Computed values

Sc6As2PS3 in C2/m by HSE06 => theoretical electronic band gap 0.0 eV
Al2BAs3 in Imm2, +1% biaxial strain in (100), no Poisson relaxation by HSE06 => theoretical electronic band gap 1.4 eV
orthorhombic ZnSiN2, +5.4% shear deformation between [001] and [100] by DSH (remark: doubtful: differences from other cells or methods may come from unequal k-meshes, smearings or other settings) => theoretical electronic band gap 5.5 eV
TiNbGaAl in Pmmm, under biaxial strain of -2% in the (100) plane by PBEsol+DMFT => theoretical electronic band gap 0.0 eV
YTaB4 in P6/mmm by SCAN => theoretical electronic band gap 0.0 eV
Mg3CdSSeTe2 in Cm, at 4 GPa by r2SCAN+D3(BJ) => theoretical electronic band gap 2.2 eV
N in C2221 by vdW-DF3-opt1 => theoretical electronic band gap 7.0 eV [experiment: N2 (Pa-3): optical gap = 8.5 eV (film, 6 K, VUV absorption)]
Cs2Rb2K3NaS4 in Fmm2 by HSE06 => theoretical electronic band gap 3.2 eV
CaAgP in P63/mmc by evGW@r2SCAN => theoretical electronic band gap 0.9 eV
TaSe2 in R-3m by SOGGA => theoretical electronic band gap 0.0 eV [experiment: TaSe2 (P63/mmc): band gap = 0 eV (a metal, no gap)]
ramsdellite TiO2 in Pnma, +1.2% biaxial strain in the (100) plane by DD-RSH-CAM => theoretical electronic band gap 5.2 eV [experiment: unstrained TiO2 (phase not stated): band gap = 3.03 eV (0 K)]
ZrRu4Ga3 in P4/mmm by r2SCAN => theoretical electronic band gap 0.0 eV